Calculated properties

Q: What does DFT-HSE06 give for Cu2AuBr4 [P-42m, no. 111]?
A: The calculated band gap is 0.00 eV.

Task: estimate the DFT-HSE06 result for InSnVF6 [P1, no. 1].
Answer: calculated band gap 3.00 eV

Q: What does r2SCAN+rVV10 give for TaO2Br [Cmcm]?
A: The calculated band gap is 2.03 eV.

Q: What does r2SCAN+rVV10 give for Ba2GeSbTe5 [Cmc2_1, no. 36]?
A: The calculated band gap is 0.00 eV.

Q: What does DFT-r2SCAN give for Mo3Rh2Ir3 [Immm, no. 71]?
A: The calculated band gap is 0.00 eV.

In the lab, GdScS3 (Pnma) shows a band gap of 2.1 eV (optical band gap).
Task: estimate the DFT-HSE06 result for GdScS3 [Pnma, no. 62].
Answer: calculated band gap 2.80 eV

Task: estimate the DFT-r2SCAN result for CaIr2Zn9 [I4_1/amd, no. 141].
Answer: calculated band gap 0.00 eV

Task: estimate the DFT-HSE06 result for YRuRh [Imma, no. 74].
Answer: calculated band gap 0.00 eV

Task: estimate the DFT-HSE06 result for Li6AsP [P-6m2, no. 187].
Answer: calculated band gap 1.20 eV

Q: What does DFT-HSE06 give for CsBiCr2O8 [P-3]?
A: The calculated band gap is 3.23 eV.

Task: estimate the DFT-HSE06 result for CeYS3 [Pnma, no. 62].
Answer: calculated band gap 1.55 eV

Q: What does r2SCAN+rVV10 give for Cs2RbTaPo4 [I-42m, no. 121]?
A: The calculated band gap is 1.42 eV.

Q: What does DFT-HSE06 give for Ag2PdAlF6 [P-1, no. 2]?
A: The calculated band gap is 2.51 eV.

Q: What does GW (G0W0@r2SCAN) give for AlWO4 [C2/m, no. 12]?
A: The calculated band gap is 2.69 eV.

Task: estimate the DFT-r2SCAN result for YbMg2RuH8 [P-3m1].
Answer: calculated band gap 0.08 eV

Task: estimate the DFT-r2SCAN result for NdCrAsO [P4/nmm] (remark: 4f levels left out).
Answer: calculated band gap 0.00 eV